DFT results

Formula	Symmetry	Method	Volume [Å³ per atom]	observed
FeCo2Ni2 intermetallic	P4/mmm, no. 123	r²SCAN	11	-
Pd2RhSbTe2	Pnma, no. 62	GGA-PBEsol	20	-
Mg6Hf9N16 (magnesium hafnium nitride)	P-42m, no. 111	HSE	12	-
LiMg7Hg23BS32	Cm, no. 8	HSEsol	24	-
MgBeSn2P4 (magnesium beryllium tin phosphide)	I-4, no. 82	r²SCAN	22	-
TiTe	P63/mmc	r²SCAN	23	volume 20.34 Å³/atom (diffraction)
TlGaO2(OH)F·H2O	Cmc21, no. 36	HSE06+D3	10	-
Rb2TiF6 (rubidium titanium fluoride)	P-3m1, no. 164	r2SCAN+U+rVV10	16	-
KMgZrF7 (potassium magnesium zirconium fluoride)	P21/c, no. 14	r²SCAN	14	-
CdB2O4	Pccn, no. 56	HSE	10	-
Na2Zr10Bi2N5	I-4m2	r²SCAN	19	-
B4AsP3	Pmn21, no. 31	r2SCAN+rVV10	12	-
Rb3VOSe3	Pnma	r2SCAN+rVV10	30	-
TbY2Ni6B6C3	I4/mmm, no. 139	r²SCAN	11	-
Rh7Pt3Sn2 intermetallic	P-3m1, no. 164	r²SCAN	15	-
CsTi9B12Sb6	P-31m	r2SCAN+rVV10	16	-